DFT results

Within PBEsol, wurtzite-structure AlN with 18.8% cation-site occupancy by hafnium and 6.25% charge-compensating metal-site vacancies (cell and ions relaxed to zero stress, single Al36Hf9N48 SQS cell) (remark: not checked against measurements) is found to have a unit-cell parameter a of 3.227 Å and a cell length c of 4.936 Å.
Within PBEsol, ZrO2:Mn (Pca2₁, 3.12% cation-site substitution, 1.56% of O sites vacant for charge balance) (cell and ions relaxed to zero stress, single Zr31MnO63 SQS cell) (remark: not checked against measurements) is found to have a unit-cell parameter a of 5.251 Å, a lattice constant b of 5.047 Å and a cell length c of 5.082 Å.
Within r2SCAN, ZrO2:Gd (Pca2₁, 6.25% cation-site substitution, 1.56% of O sites vacant for charge balance) (cell and ions relaxed to zero stress, single Zr30Gd2O63 SQS cell) (remark: not checked against measurements) is found to have a unit-cell parameter a of 5.292 Å, a lattice constant b of 5.099 Å and a cell length c of 5.137 Å.
tetragonal Mg-Ru-Sn compound MgRuSn4 [I4/mcm] was studied in r2SCAN, where its a-axis lattice constant equals 6.782 Å and its cell length c equals 11.297 Å. In experiments on it, a = 6.747, c = 11.181 Å (diffraction).
Be-doped rutile TiO2 with 1 Be replacing Ti and 1 O vacancy per 12 formula units (lowest-energy configuration found, relaxed to zero stress, space group P1, parent rutile axes with a ≤ b) was studied in LDA (remark: not checked against measurements), where its cell parameter a equals 4.561 Å, its lattice parameter b equals 4.565 Å, its unit-cell dimension c equals 2.903 Å, its V_cell/Z equals 30.23 Å^3 and its greatest deviation of any interaxial angle from 90° equals 0.8 degrees.
Within r2SCAN+rVV10, rs-MgO (16-f.u. supercell, 4 Mg replaced with Be) (one quasi-random cell, (111) film clamped to the lattice of NbN, space group P1, pseudocubic axes a ≤ b ≤ c) (remark: not checked against measurements; the rock-salt cell is probably only metastable; the rock-salt cell is far from its ideal form; for one orientation of the dopants) is found to have a cell parameter a of 4.236 Å, a lattice parameter b of 4.252 Å, a unit-cell dimension c of 4.513 Å, a V_cell/Z of 20.19 Å^3 and a greatest deviation of any interaxial angle from 90° of 6.2 degrees.
polar orthorhombic (Pca21) HfO2 with Sc on 6.25% of the cation sites and compensating vacancies on 1.56% of the O sites ((111) film at +3% biaxial strain, one quasi-random Hf30Sc2O63 cell) was studied in LDA (remark: not checked against measurements), where its unit-cell parameter a equals 5.235 Å, its lattice constant b equals 5.036 Å and its cell length c equals 5.060 Å.
Within r2SCAN+rVV10, rutile TiO2 ((101) film strained 50% of the way to the lattice of RuO2, space group P21/c, the ideal rutile cell's axes) (remark: not checked against measurements) is found to have a cell parameter a of 4.596 Å, a lattice parameter b of 4.525 Å, a unit-cell dimension c of 2.956 Å, a V_cell/Z of 30.74 Å^3 and a greatest deviation of any interaxial angle from 90° of 0.5 degrees.
HfO2:Nd (Pca2₁, 6.25% cation-site substitution, 1.56% of O sites vacant for charge balance) ((111) film, 0% biaxial strain, one Hf30Nd2O63 SQS) was studied in LDA (remark: not checked against measurements), where its unit-cell parameter a equals 5.201 Å, its lattice constant b equals 5.002 Å and its cell length c equals 5.041 Å.
Gd-doped wurtzite AlN with Gd on 8.33% of cation sites ((0001) film, -3% biaxial strain, one Al44Gd4N48 SQS) was studied in PBEsol (remark: not checked against measurements), where its unit-cell parameter a equals 3.081 Å and its cell length c equals 5.146 Å.
Ca-Si co-doped h-BN-like AlN (8.33% Ca, 8.33% Si of cation sites), constrained to be planar (epitaxial constraint: wurtzite-phase (0001), biaxial strain -1%, single quasirandom configuration, Al40Ca4Si4N48) was studied in LDA (remark: not checked against measurements), where its unit-cell parameter a equals 3.092 Å and its cell length c equals 4.476 Å.
layered hexagonal (held flat) AlN with La on 8.33% of the cation sites, with the dopants confined to every second basal plane (stress-free, Al44La4N48 cell) was studied in PBEsol (remark: not checked against measurements), where its unit-cell parameter a equals 3.414 Å and its cell length c equals 4.233 Å.
Within r2SCAN+rVV10, zinc blende Al0.83Sc0.17N with In on 12.5% of the cation sites (stress-free, one quasi-random Al34Sc8In6N48 cell) (remark: not checked against measurements) is found to have a unit-cell parameter a of 4.522 Å.
a (111) SrTiO3/LaAlO3 perovskite SL (cation planes per layer: 3 and 1 alternating, stress: 0, space group: P1, axes: pseudocubic, a ≤ b ≤ c) was studied in PBEsol (remark: not checked against measurements), where its cell parameter a equals 3.854 Å, its lattice parameter b equals 3.857 Å, its unit-cell dimension c equals 3.874 Å, its V_cell/Z equals 57.57 Å^3, its avg. ∠M–X–M (X = anion linking MX₆ octahedra) equals 169.4 degrees and its greatest deviation of any interaxial angle from 90° equals 0.1 degrees.
Within LDA, zincblende Al0.83Sc0.17N doped with O on 6.25% of anion sites and compensated by vacancies on 2.08% of cation sites (cell and ions relaxed to zero stress, single Al39Sc8N45O3 SQS cell) (remark: not checked against measurements) is found to have a unit-cell parameter a of 4.417 Å.
HfO2 (polar orthorhombic, No. 29) doped with Gd on 3.12% of cation sites and F on 1.56% of anion sites (cell and ions relaxed to zero stress, single Hf31GdO63F SQS cell) was studied in LDA (remark: not checked against measurements), where its unit-cell parameter a equals 5.192 Å, its lattice constant b equals 4.990 Å and its cell length c equals 5.013 Å.
Within r2SCAN, zb-GaN:Ca,Hf with Ca on 25% and Hf on 25% of cation sites (cell and ions relaxed to zero stress, single Ga24Ca12Hf12N48 SQS cell) (remark: not checked against measurements) is found to have a unit-cell parameter a of 4.799 Å.
Within PBEsol, Ta [Im-3m] (under a constant hydrostatic pressure of 8 GPa) is found to have an a-axis lattice constant of 3.241 Å. As measured, Ta (cubic, Im-3m) at ambient pressure has a = 3.3 Å.
Within r2SCAN, wurtzite-structure GaN containing 12.5 at.% zinc and 12.5 at.% tin relative to total cations (cell and ions relaxed to zero stress, single Ga36Zn6Sn6N48 SQS cell) (remark: not checked against measurements) is found to have a unit-cell parameter a of 3.236 Å and a cell length c of 5.256 Å.
anatase TiO2 co-doped with 1 In on Ti and 1 Cl on O sites per 8 formula units (lowest-energy config. found, stress σ = 0, s.g. P1, ideal anatase axes a ≤ b) was studied in r2SCAN+rVV10 (remark: not checked against measurements; functionals give different forms of the anatase cell), where its cell parameter a equals 3.734 Å, its lattice parameter b equals 4.337 Å, its unit-cell dimension c equals 9.341 Å, its V_cell/Z equals 37.81 Å^3 and its greatest deviation of any interaxial angle from 90° equals 1.3 degrees.
ZrO2, polar orthorhombic Pca21 structure, O sublattice 1.56% vacant with no charge compensation ((001) epilayer, biaxial strain ε_∥ = -2%, cell contents Zr32O63) was studied in LDA (remark: not checked against measurements), where its unit-cell parameter a equals 5.108 Å, its lattice constant b equals 4.916 Å and its cell length c equals 5.097 Å.
Within r2SCAN+rVV10, wurtzite-structure GaN containing 8.33 at.% zinc and 8.33 at.% titanium relative to total cations ((0001) film, 0% biaxial strain, one Ga40Zn4Ti4N48 SQS) (remark: not checked against measurements) is found to have a unit-cell parameter a of 3.196 Å and a cell length c of 5.174 Å.
wurtzite-structure AlN containing 4.17 at.% lithium and 8.33 at.% silicon relative to total cations (cell and ions relaxed to zero stress, single Al42Si4Li2N48 SQS cell) was studied in HSE06 (remark: not checked against measurements), where its unit-cell parameter a equals 3.096 Å and its cell length c equals 4.949 Å.
tetragonal lutetium osmium silicide (LuOs2Si2) [I4/mmm] was studied in r2SCAN, where its a-axis lattice constant equals 4.144 Å and its cell length c equals 9.479 Å. Measurements on it find a = 4.12, c = 9.573 Å.